First-principles data

HSE06 run on Hg₂S₂SeZn in No. 156, (112̄0) slab, film 4.2 angstroms in thickness finished: calculated Eg = 2.45 eV
HSE06 run on BaS₂ in No. 15 finished: calculated Eg = 2.71 eV; vs expt.: BaS2 (C2/c): optical gap 2.7 eV (give or take 0.1, taken as an indirect gap, at room temperature, from a Tauc plot of transmittance, on a polycrystalline film)
PBEsol run on zinc-blende GaN finished: calculated Eg = 1.57 eV; vs expt.: band gap 3.27 eV (sphalerite)
HSE06@PBE run on wurtzite AlSb in P63mc finished: calculated Eg = 1.59 eV; vs expt.: AlSb (phase not stated): band gap 1.6 eV (indirect, conduction minimum at X)
HSE06@PBE run on HfSSe in No. 12, two-dimensional structure, 1-layer slab (remark: doubtful: the k-points may have missed a band edge, or a crossing of bands) finished: calculated Eg = 1.71 eV
revPBE run on AgC₂ZnZr in No. 119, (100) slab, film 4.1 angstroms in thickness finished: calculated Eg = 0.00 eV
PBE0 run on rock-salt ScN in Fm-3m finished: calculated Eg = 1.63 eV; vs expt.: band gap 1.2 eV (rock salt, ARPES)
PBE+D3(BJ) run on BiSbSe₂Te in No. 160 finished: calculated Eg = 0.32 eV; vs expt.: BiSbSe2Te (phase not stated): band gap 0.3 eV (single crystal, approximate, bulk gap of topological insulator)
PBEsol run on Bi4Sb2Te6S3, sheet finished: calculated Eg = 0.70 eV
BLYP run on CNNbW in No. 156, (112̄0) slab, film 7.4 angstroms in thickness finished: calculated Eg = 0.00 eV
HSE06@PBE run on BaTe, (110) thin film, around 10 angstroms thick, outermost barium swapped out for strontium finished: calculated Eg = 2.39 eV
HSE06@PBE run on HfS₄Sn, (110) thin film, around 8 Å thick, {100} surface in the parent cubic setting, substitutional O on the outermost S sites finished: calculated Eg = 1.67 eV
AM05 run on ordered In₀.₂₅Ga₀.₅Al₀.₂₅As in No. 160, (112̄0) slab, film 8.3 angstroms in thickness finished: calculated Eg = 1.23 eV
HSE06@PBE run on ClH₂LiO in No. 63 finished: calculated Eg = 7.08 eV
WC run on rock-salt TiN in Fm-3m, (001) surface, 10.5 Å film finished: calculated Eg = 0.00 eV; vs expt.: bulk TiN (rock-salt (B1), Fm-3m): band gap 0 eV (a metal, no gap)
HSE06@PBE run on ordered CdSe₀.₇₅Te₀.₂₅ in No. 8 finished: calculated Eg = 1.07 eV
PBEsol run on ordered W₀.₇₅Mo₀.₂₅ in No. 166 finished: calculated Eg = 0.00 eV
RPBE run on ZnCr2Se4 in Fd-3m finished: calculated Eg = 0.21 eV; vs expt.: optical gap 1.28 eV (at room temperature, by optical measurement, on a single crystal)
PBEsol run on CoNi₂Si₆ in No. 139, (100) slab, film 7.6 angstroms in thickness finished: calculated Eg = 0.00 eV
HSE06@PBE run on α-cristobalite O₂Si, (001) slab, film 15.5 angstroms in thickness finished: calculated Eg = 5.80 eV; vs expt.: bulk O2Si (quartz, P3121): band gap 9.0 eV (approximate)
revTPSS run on chalcopyrite LiInTe2 in I-42d, (110) surface, 13.8 Å film finished: calculated Eg = 1.80 eV; vs expt.: bulk LiInTe2 (tetragonal, I-42d): band gap 1.5 eV (direct)
rev-vdW-DF2 run on GeSb2Se4 in R3m, sheet, 1 layer (remark: doubtful: the gap is so narrow that the bands may be crossed or inverted) finished: calculated Eg = 0.07 eV
r2SCAN run on LaO₄Ta in No. 15, (010) slab, film 5.7 angstroms in thickness finished: calculated Eg = 4.60 eV
optB88-vdW run on AgInTe2 in R-3m finished: calculated Eg = 0.00 eV; vs expt.: AgInTe2 (I-42d): band gap 1.0 eV
PBE run on InO₃Sc in No. 148 finished: calculated Eg = 3.27 eV
PBE run on NaCl-type SbY, (001) slab, film 15.5 angstroms in thickness finished: calculated Eg = 0.00 eV
PBEsol run on ILi, (110) thin film, around 11 angstroms thick, outermost iodine swapped out for hydrogen finished: calculated Eg = 2.78 eV
HSE06@PBE run on CsSbO2 in C2/c, (001) surface, 7.1 Å film finished: calculated Eg = 3.57 eV
rev-vdW-DF2 run on CeTe3 in Cmcm, sheet, 1 layer finished: calculated Eg = 0.00 eV
LDA run on ordered Mg₀.₅Cd₀.₅Se₀.₅S₀.₅ in No. 8 finished: calculated Eg = 1.35 eV
PBE+D3 run on ordered GaP₀.₄As₀.₆ in No. 160, (112̄0) slab, film 6.0 angstroms in thickness finished: calculated Eg = 0.43 eV; vs expt.: bulk GaP0.4As0.6 (alloy, F-43m): band gap 1.91 eV (300 K)
HSE06 run on ordered InTe₀.₅Se₀.₁₂₅S₀.₃₇₅, two-dimensional structure finished: calculated Eg = 1.69 eV